Computed values

## Hf₂ZrGa₃ (#65), biaxial ε∥ = +1.5%, (001) plane
PBEsol results
lowest optical phonon at the zone centre (negative if imaginary): 102.7 cm⁻¹

## HfTa2Ge2Si4 (C222)
PBEsol results
bulk modulus: 171 GPa

## AuSeCl (#2)
PET-OMat-S+D3(BJ) (machine-learned potential) results
remark: without LO-TO splitting
highest zone-center phonon frequency: 337 cm⁻¹

## K3H3Br2ClI3 (P1)
PBE0 results
calculated band gap: 5.60 eV

## cubic BaFeO₃, biaxial ε∥ = +1.2%, (111) plane
HSE06 results
net magnetic moment: 0.80 μB per atom
expt.: unstrained BaFeO3 (cubic perovskite, Pm-3m): saturation moment per atom 0.7 μB (powder, in a saturating field, magnetisation)

## Sr₃Ca₃SnS₈ (#166)
r2SCAN results
volume: 26.3 Å³ per atom

## Cs₂BaCl₂Br₂ (#139)
r2SCAN results
remark: doubtful
hole mass (harmonic mean over directions): 3.612 m_e

## Cs₃Li₂I₅ (#44)
PBEsol results
formation energy: -1.58 eV per atom

## MgZn₂S₃ (#115)
HSE06 results
calculated smallest direct gap: 3.618 eV

## ScBiS₂ (#15), ε_[010] = -0.8%, uniaxial
HSE06 results
volume: 24.5 Å³ per atom

## ZrAuZn₂ (#225)
HSE06 results
density of states within about 0.2 eV of the Fermi level: 0.405 states/eV per atom
mean Fermi velocity: 5.735 10⁵ m/s
shear modulus (Hill average): 41.53 GPa
Young's modulus (Hill average): 112.0 GPa
elastic constant C11: 160.8 GPa
elastic constant C12: 104.7 GPa

## NiIr₃ (#221)
LDA results
mean Fermi velocity: 2.903 10⁵ m/s
spin polarisation near the Fermi level: -0.36 %
shear modulus (Hill average): 169.8 GPa
Young's modulus (Hill average): 439.6 GPa
elastic constant C11: 530.8 GPa
elastic constant C12: 269.5 GPa

## HfCu (#67)
optB88-vdW results
density of states within about 0.4 eV of the Fermi level: 0.525 states/eV per atom

## LaNi2Mg (R-3m), on the lattice of LaNi2In
r2SCAN results
resistivity times mean free path, ρλ (along c): 28.47 10⁻¹⁶ Ω m²

## Y₂CN₂O₂ (#164), biaxial ε∥ = -3%, (0001) plane
HSE06+BSE results
binding energy of the lowest direct exciton: 0.714 eV
refractive index at 589 nm with excitons: 2.060

## alpha-TeO₂, [100] axis strained by +2.4%, remaining dimensions unchanged
PBEsol results
static dielectric constant: 26.3
expt.: unstrained TeO2 (paratellurite, P41212): static permittivity 23.44 (single crystal, 300 K)

## Al₄Sb₃As (#221)
LDA results
volume: 21.5 Å³ per atom

## Ru6Ge2Si (P-6)
MACE-MPA-0 (machine-learned potential) results
bulk modulus: 221 GPa

## Ta3NbW2 (P4/mmm)
HSE06 results
volume: 17.2 Å³ per atom

## Ba₂Lu₂O₅ (#46)
HSE06 results
formation energy: -3.19 eV per atom

## Hg₂As₃P (#7)
PET-OMat-S (machine-learned potential) results
transverse speed of sound in a polycrystal: 1.662 km/s
elastic Debye temperature: 182.4 K

## LaScPt₂Ge₂ (#164)
MS-B86bl results
density of states within about 0.2 eV of the Fermi level: 0.346 states/eV per atom

## Al4Te3SeAt4 (P1), at 0.5 GPa
HSE06+D3 results
calculated smallest direct gap: 1.971 eV

## IrPdAl₄ (#12)
MACE-MPA-0 (machine-learned potential) results
bulk modulus: 168 GPa

## InPS₃ (#71)
r²SCAN+SOC results
volume: 24.9 Å³ per atom

## TaPt₅ (#12), biaxial ε∥ = +3%, (001) plane
LDA results
density of states within about 0.2 eV of the Fermi level: 0.696 states/eV per atom

## CuInGa₄O₈ (#216)
r2SCAN results
density of states within about 0.4 eV of the Fermi level: 0.469 states/eV per atom
highest zone-centre vibration of the computed cell: 722.9 cm⁻¹
largest spin moment on one atom: 0.077 μB

## Co (R-3m)
PBEsol results
lowest optical phonon at the zone centre (negative if imaginary): 136.8 cm⁻¹

## ZnNbPt₂ (#123)
LAK results
density of states within about 0.2 eV of the Fermi level: 0.380 states/eV per atom

## Pb₂Ge₃C (#8)
r²SCAN+SOC results
volume: 23.9 Å³ per atom

## BaIn₂H₂ (#164)
HSEsol results
remark: without LO-TO splitting
highest zone-center phonon frequency: 1280 cm⁻¹

## PtPdCoNi3 (R3m)
PET-OMat-S (machine-learned potential) results
volume: 12.5 Å³ per atom